AlScN2 in Pna2_1, (0 1 0) slab, 10.3 Å thick layer
functional: r2SCAN+rVV10
surface energy per unit area: 2.1 J/m^2

TaHf2C3 in I4/mmm, neutral missing Ta atom, 30-site supercell
functional: DFT (PBEsol)
electronic density of states near the Fermi level (within about 0.4 eV): 0.228 states/eV per atom

Ti7CN6 in R-3m
functional: DFT-LDA
electronic density of states near the Fermi level (within about 0.4 eV): 0.376 states/eV per atom

SnHfSe2S2 in Cm
functional: PBE+D3(BJ)
E_f: -1.0 eV/atom

nitratine (NaNO3) in R-3c, neutral N vacancy, 40-atom cell, from the pure elements
functional: DFT-LDA
remark: doubtful: it includes the strain energy of another functional's geometry
formation enthalpy: 3.5 eV

Sn3S2Se4 in C2/m, sheet, 1 layer
functional: PBE+D3(BJ)
E_f: -0.3 eV/atom

L10 HgPd, substitutional Al impurity at the Hg site, 1 of 16 replaced
functional: SCAN
remark: doubtful: it includes the strain energy of another functional's geometry
energy of substitution: -1.4 eV

W3Mo2 in C2/m, (100) surface, 6.4 Å film
functional: r2SCAN meta-GGA
E_vac − E_F: 4.4 eV

CsCl-type CdAg, (1 1 0) slab, 14.1 Å thick layer
functional: PW91
remark: doubtful: it includes the strain energy of another functional's geometry
surface energy per unit area: 0.7 J/m^2

In5P4As in Imm2, (1 0 0) slab, 6.4 Å thick layer
functional: DFT (PBE)
surface energy per unit area: 0.6 J/m^2

AlCuTi2 in Pmmm, (1 1 0) slab, 6.9 Å thick layer
functional: DFT-LDA
theoretical VBM–CBM gap: 0.0 eV

B1 ScN, (0 0 1) slab, 13.4 Å thick layer
functional: DFT (PBE)
theoretical VBM–CBM gap: 0.0 eV
lab value: bulk ScN (Fm-3m): band gap 0.9 eV

InSe in R3m, sheet, 3 layers
functional: DFT-LDA
theoretical VBM–CBM gap: 0.7 eV
lab value: InSe (gamma, layered, R3m): optical gap 1.9 eV (few layers, 2 layers, photoluminescence)

Ag in Fm-3m, (0 0 1) slab, 8.1 Å thick layer
functional: DFT (PBE)
surface energy per unit area: 0.8 J/m^2
lab value: Ag (Fm-3m): mean surface energy 1.14 J/m²

Al4As3P in P-43m, neutral missing P atom, relative to the pure elements, supercell of 32 atoms
functional: MACE-MPA-0 (machine-learned potential)
formation enthalpy: 3.6 eV

fcc Ca in Fm-3m
functional: r2SCAN+D3(BJ)
electronic density of states near the Fermi level (within about 0.4 eV): 1.041 states/eV per atom

MoTi3Si2C6 in C2, (1 0 0) slab, 4.8 Å thick layer
functional: r2SCAN meta-GGA
average nearest-neighbour interatomic distance: 1.864 Å
separation of the film's two opposite outermost atomic planes: 3.314 Å
min. internuclear distance: 1.795 Å

Cd3Ca in Pm-3m
functional: SCAN
remark: doubtful
electronic density of states near the Fermi level (within about 0.4 eV): 0.487 states/eV per atom

Fe2Co2PtNi in P4mm, neutral Ni vacancy, 24-atom cell
functional: DFT (PBE)
average displacement of first-nearest-neighbor atoms away from the defect site: -0.044 Å
largest displacement magnitude among host-lattice atoms: 0.079 Å

ZrTiGeSi3 in C2, (100) surface, 6.5 Å film
functional: DFT (PBE)
E_vac − E_F: 4.1 eV

orthorhombic ZnGeN2 in Pna2_1, (1 0 0) slab, 13.6 Å thick layer
functional: DFT (PBEsol)
electron affinity χ: 4.4 eV

Pb6Sn2Se5TeS2 in Pm
functional: r2SCAN meta-GGA
remark: doubtful: it includes the strain energy of another functional's geometry
E_f: -0.6 eV/atom

MnSb in P6_3/mmc, (11-20) slab, 4.0 Å thick layer
functional: DFT (PBEsol)
average nearest-neighbour interatomic distance: 2.600 Å
separation of the film's two opposite outermost atomic planes: 2.770 Å
min. internuclear distance: 2.600 Å

SnPb2S3 in P2_1/m, substitutional Ag impurity at the Pb site (site 2 of 2), 1 of 8 replaced
functional: DFT (PBE)
energy of substitution: 1.4 eV